{"compound": "fluorite-type ErH₂", "system": "+2% (110) biaxial strain, out-of-plane dimension fixed", "experiment": "unstrained ErH2 (Fm-3m): ordered moment 2.75 μB (powder, for Er, 166Er Mössbauer hyperfine field)", "method": "r²SCAN", "D(E) averaged from about 0.2 eV below to about 0.2 eV above E_F [states/eV per atom]": 0.834, "Fermi velocity averaged over the Fermi surface [10⁵ m/s]": 1.686, "spin polarization ratio near the Fermi energy [%]": -73.33, "maximum atom-resolved spin moment [Bohr magnetons]": 2.771, "total energy per atom referenced to zero strain [meV/atom]": -193.0, "average in-plane stress (tensile positive) [GPa]": 4.290}
{"compound": "MoGe", "space_group": "Cmcm, no. 63", "method": "AM05", "D(E) averaged from about 0.2 eV below to about 0.2 eV above E_F [states/eV per atom]": 0.571, "Fermi velocity averaged over the Fermi surface [10⁵ m/s]": 3.529}
{"compound": "Ti₂SnN", "space_group": "R3̄m, no. 166", "method": "LDA", "D(E) averaged from about 0.2 eV below to about 0.2 eV above E_F [states/eV per atom]": 0.673, "Fermi velocity averaged over the Fermi surface [10⁵ m/s]": 3.973}
{"compound": "Ca₂Ag₃", "space_group": "Immm, no. 71", "system": "same cell size and shape as Ca₂Pd₃", "method": "r²SCAN", "D(E) averaged from about 0.2 eV below to about 0.2 eV above E_F [states/eV per atom]": 0.517, "isotropically averaged Drude plasma energy [eV]": 4.812, "ρ_0λ averaged over transport directions [10⁻¹⁶ Ω m²]": 13.66}
{"compound": "Ga₄NAs₃", "space_group": "Amm2, no. 38", "system": "same cell size and shape as Al₄NAs₃", "method": "LDA", "D(E) averaged from about 0.2 eV below to about 0.2 eV above E_F [states/eV per atom]": 0.131}
{"compound": "HfNbSiN", "space_group": "R3m, no. 160", "method": "GAM", "remark": "doubtful: it relaxed to a cell whose proportions differ from the given one's by over 8%", "D(E) averaged from about 0.2 eV below to about 0.2 eV above E_F [states/eV per atom]": 0.793, "Fermi velocity averaged over the Fermi surface [10⁵ m/s]": 3.991}
{"compound": "CaCo₂SiP", "space_group": "I4mm, no. 107", "method": "GGA-PBEsol", "D(E) averaged from about 0.2 eV below to about 0.2 eV above E_F [states/eV per atom]": 0.614, "Hill shear modulus [GPa]": 92.03, "isotropic Young's modulus in the Voigt–Reuss–Hill (VRH) scheme [GPa]": 223.8, "c11 [GPa]": 251.7, "c12 [GPa]": 75.47, "c13 [GPa]": 84.92}
{"compound": "MAX-phase Ta₂GaC", "system": "ε_[11̄00] = +1.2%, uniaxial", "method": "r²SCAN", "D(E) averaged from about 0.2 eV below to about 0.2 eV above E_F [states/eV per atom]": 0.369, "total energy per atom referenced to zero strain [meV/atom]": 1.653, "σ (uniaxial, tension positive) [GPa]": 3.054}